DFT results

Q: What does DFT-HSE06 give for tetragonal Pb8Se3STe4 (I4/mmm, #139)?
A: The theoretical energy gap is 0.56 eV.

Task: estimate the rVV10 result for a (11-20) film of TiO (about 8 Å thick, with Sn for the outermost Ti).
Answer: work function Φ 3.94 eV

Task: estimate the PET-OMat-S+D3(BJ) (machine-learned potential) result for monoclinic Al2Ga2ScInN6 (Cm, #8).
Answer: formation enthalpy -0.98 eV atom⁻¹

Task: estimate the MACE-MPA-0 (machine-learned potential) result for fcc Li.
Answer: cell volume per atom 20.0 Å³/atom
Measurements on it find a volume of 21.35 Å³/atom (diffraction).

Task: estimate the DFT-PBE result for a (100) film of MgZn (about 8 Å thick ({11-20} on the underlying hexagonal axes), with Cd for the outermost Mg).
Answer: near-Fermi-level density of states (DOS, window half-width ≈ 0.2 eV) 0.402 states/eV per atom

Task: estimate the PBE+D3(BJ) result for monoclinic GaAl3O6 (Cm, #8).
Answer: theoretical widest band gap in the vicinity of the Fermi level 3.678 eV and theoretical occupied-unoccupied gap 3.678 eV
Experimentally, GaAl3O6 (alloy, R-3c) has a band gap of 7.88 eV (film, XPS energy-loss onset).

Task: estimate the DFT-PBE result for Zn2SSe (P3m1) (under +1% of biaxial strain in the (0001) plane).
Answer: theoretical widest band gap in the vicinity of the Fermi level 1.369 eV and theoretical occupied-unoccupied gap 1.369 eV

Task: estimate the MACE-MPA-0 (machine-learned potential) result for hexagonal Pb2W (P6222, #180).
Answer: formation enthalpy 1.10 eV atom⁻¹

Task: estimate the DFT-PBEsol result for a neutral Re-on-W antisite in cubic ReW3 (Pm-3n, #223) (supercell of 32 atoms).
Answer: mean radial shift ⟨Δr⟩ of the defect's first neighbours (negative if inward) -0.004 angstrom and largest displacement of a host atom 0.007 angstrom

Q: What does DFT-PBEsol give for the (110) surface of diamond cubic Si (Fd-3m) (9.7 Å film, hydrogen-capped) (remark: doubtful: it includes the strain energy of another functional's geometry)?
A: The surface energy γ relative to the bulk crystal and gas-phase H2 is 0.185 J m⁻².

Q: What does PET-OMat-S (machine-learned potential) give for the (010) facet of monoclinic Sn2STe (Cm, #8) (4.3 Å thick layer)?
A: The surface energy σ is 0.12 J m⁻².

Q: What does TPSS give for a W atom occupying a Zr lattice site in tetragonal TiZr2HfN4 (P4/mmm, #123) (12.5% W substitution)?
A: The near-Fermi-level density of states (DOS, window half-width ≈ 0.4 eV) is 0.374 states/eV per atom.

Q: What does DFT (LDA) give for the (10-10) facet of trigonal Al3Ni2Ti (P-3m1, #164) (4.8 Å thick layer)?
A: The work function Φ is 4.53 eV.

Q: What does WC give for the (110) facet of zinc blende BP (4.8 Å thick layer)?
A: The work function Φ is 5.78 eV.

Task: estimate the DFT-PBE result for In4GaP5 (Cm).
Answer: a 7.191 angstrom, length of lattice vector b 4.152 angstrom and c-axis lattice parameter 17.14 angstrom

Task: estimate the DFT-PBE result for InGaAsSb (P3m1).
Answer: a 4.366 angstrom, c-axis lattice parameter 7.245 angstrom, D_calc 5.293 g/cc, average nearest-neighbor distance 2.653 angstrom and shortest interatomic contact 2.623 angstrom